Calculated properties

compound, space group, system, functional, remark, result, expt.
TiRuO4, Cmmm, "(010) surface, 6.7 Å film", PBE, -, surface energy per unit area 0.47 J/m^2, -
YSc₂InN₄, #10, "neutral indium vacancy defect (VIn), 32-atom cell, chemical potentials of the pure elements", r2SCAN, doubtful: it includes the strain energy of another functional's geometry, defect formation energy 5.20 eV, -
Pb₂CdS₂Se, #164, "(101̄0) slab, 10.7 Å thick film", LDA, doubtful: it includes the strain energy of another functional's geometry, surface energy per unit area 0.64 J/m^2, -
NaCl-type HfC, -, "(0 0 1) slab, 9.2 Å thick film", PBEsol, -, surface energy per unit area 1.99 J/m^2, "HfC (phase not stated): mean surface energy = 1.825 J/m² (1773 K, multiphase equilibrium)"
DyLaRu₆B₃C, #187, -, r²SCAN+D3(BJ)-ATM, -, magnetization M 0.41 μ_B/atom, -
NbW₂S₄Se₂, #8, -, PBE+D3(BJ), -, average volume per atom 18.4 Å3/atom, -
MoIr, #166, -, PBEsol, -, heat of formation -0.12 eV per atom, -
CdMgZnO₃, #8, -, RPBE, doubtful, reciprocal of the direction-averaged inverse hole effective mass 0.807 mₑ, -
2H-WS2, P63/mmc, "sheet, 2 layers", optB88-vdW, -, electron affinity (EA) 4.11 eV, "WS2 (R3m): electron affinity = 3.62 eV (film, 1 layer, inverse photoemission with UPS)"
Bi₂S₃, -, "antimony atom occupying a sulfur lattice site (SbS) (3-fold site) in a sheet, site fraction 1/18", r2SCAN, doubtful, electron affinity (EA) 4.88 eV, -
ZrOs, #221, -, r2SCAN, -, average volume per atom 17.5 Å3/atom, volume = 17.37 Å³/atom (diffraction)
PdIn₂, #139, "(0 1 0) slab, 5.5 Å thick film", optB88-vdW, doubtful, D(E) averaged from about 0.2 eV below to about 0.2 eV above EF 0.397 states/eV per atom, -
In₂AlGaO₆, #146, -, r2SCAN, -, electron band mass 0.25 mₑ, -
Ca₂N, -, "thin (112̄0)-oriented layer, thickness ≈ 9 Å, Sr substituted for the outermost Ca", PBEsol, -, E_vac − EF 2.28 eV, -
Ta2O5, Cmmm, "(010) surface, 19.7 Å film", vdW-DF-cx, -, E_vac − E_VBM 5.53 eV, -
ZrPtSi, #216, -, rev-vdW-DF2, -, calculated maximum gap around the Fermi energy 1.480 eV; calculated energy gap between occupied and unoccupied states 1.480 eV, -
γ-GaSe, #160, "neutral selenium vacancy defect (VSe) (site 2 of 2), 52-atom host supercell, Se-rich regime", PBE+D3(BJ), -, defect formation energy 2.70 eV, -
zinc-blende GaSb, F-43m, "(110) surface, 6.6 Å film", PW91, doubtful: it includes the strain energy of another functional's geometry, surface energy per unit area 0.50 J/m^2, -
Si₄GeSn₃, #3, "arsenic atom occupying a tin lattice site (AsSn) (next to 2 Si and 2 Sn), site fraction 1/12", PBE, -, substitution energy E_sub -0.04 eV, -
Cu₃Sb, -, "thin (100)-oriented layer, thickness t ≈ 9 Å", PBE, -, cell length a 5.192 Å; b 5.475 Å; ⟨dNN⟩ 2.591 Å; thickness excluding van der Waals radii 6.734 Å, -
normal spinel Mg₂SnO₄, -, -, PBEsol+D3(BJ), doubtful: it includes the strain energy of another functional's geometry, heat of formation -2.38 eV per atom, -
GaAl₂P₂As, #8, -, r2SCAN, doubtful, electron band mass 0.35 mₑ, -
MgCd₃Se₂Te₂, #156, -, SevenNet-0 (machine-learned potential), -, B0 38 GPa, -
HfTiN₂, #123, "(1 1 0) slab, 6.5 Å thick film", LDA, -, E_vac − EF 2.73 eV, -